First-principles data

HISS gives WNi3 (P63/mmc) (remark: without LO-TO splitting) a top zone-centre optical mode of 293 cm^-1. PBEsol gives CoAgSn$_4$ (No. 123) (cell parameters taken from CoCuSn$_4$) a DOS near E$_F$ (about ±0.2 eV) of 0.421 states/eV per atom. r2SCAN gives RbYLuF$_7$ (No. 38) (cell parameters taken from CsYLuF$_7$) a mean nearest-neighbor separation of 2.282 Å and an average distance from the Rb site to its 10 nearest neighbors of 3.121 Å. r2SCAN gives RbAlSi (P63/mmc) a conduction-band effective mass of 0.26 m0. HSE06 gives K$_2$YBiS$_4$ (No. 10) (+2.25% [100] uniaxial strain) a computed bandgap of 2.85 eV. PET-OMat-S (machine-learned potential) gives W3MoCo2 (Fmm2) a formation enthalpy of 0.01 eV atom⁻¹. PBEsol gives TiAlCo$_2$ (No. 123) a DOS near E$_F$ (about ±0.4 eV) of 0.689 states/eV per atom, a spin polarization P close to the Fermi level of 17.02 %, a frequency of the highest optical mode at Γ in the computed cell of 367.5 cm^-1 and a maximum atom-resolved spin moment of 0.411 μ_B. As measured, TiAlCo2 (Fm-3m) has an ordered moment of 0.35 μB (for Co). N12-SX predicts that Pt$_3$Se$_4$S$_2$ (No. 12) has a computed bandgap of 0.70 eV. HSE06 predicts that ScZrCu$_2$Ga$_2$ (No. 187) has a computed bandgap of 0.00 eV. r2SCAN predicts that Cs2TiSe3 (Cmcm) (+2% biaxial strain in the (010) plane, other dimensions held) has a lowest optical phonon frequency at Γ (imaginary shown as negative) of 30.00 cm^-1. PET-OMAD-S (machine-learned potential) gives SrZrO$_2$Se (No. 99) a bulk modulus B$_0$ of 90 GPa. PBEsol predicts that Nb$_4$V$_3$Mo$_2$ (No. 164) (remark: without LO-TO splitting) has a top zone-centre optical mode of 254 cm^-1.